Simulation summary

Crystal  Space group  Case  Method  Volume [Å³ per atom]  experiment
Sn5Ge11  Pmm2  +0.75% biaxial strain in the (010) plane  MACE-MPA-0 (machine-learned potential)  26.9  -
monoclinic ordered In0.75Al0.25N  Pm  -  PET-OMat-S+D3(BJ) (machine-learned potential)  14.3  -
SnSiGe2  P3m1  -  DFT-PBE  25.8  -
orthorhombic ditantalum pentoxide (Ta2O5)  Pmmn  -3% strain applied along the [001] axis  DFT-PBEsol  13.5  unstrained Ta2O5 (Pmmm): volume 12.73 Å³/atom (diffraction)
trigonal Fe3Co2Ni  P-3m1  +2.25% equibiaxial strain in (0001)  EAM (force field)  11.8  -
In5GaP6  Pm  -3% uniaxial strain along [010]  PET-OMat-S+D3(BJ) (machine-learned potential)  24.3  -
orthorhombic Pb2BiNbO6  Amm2  -  r2SCAN+rVV10  16.5  -
trigonal InScNP  P3m1  +1.5% equibiaxial strain in (0001)  DFT-PBE  20.2  -
tetragonal LiNd2Co2  P4/mbm  -  DFT-PBE  21.4  -
cubic YbAu2In  Fm-3m  -0.75% equibiaxial strain in (111)  CHGNet 0.3.0 (machine-learned potential)  22.1  unstrained YbAu2In (Fm-3m): volume 20.18 Å³/atom (diffraction)
hexagonal CsInCl3  P63/mmc  -  PET-OMat-S (machine-learned potential)  35.0  -
HfGeO4  I-4m2  -  DFT-r2SCAN  12.2  HfGeO4 (I41/a): volume 10.34 Å³/atom (diffraction)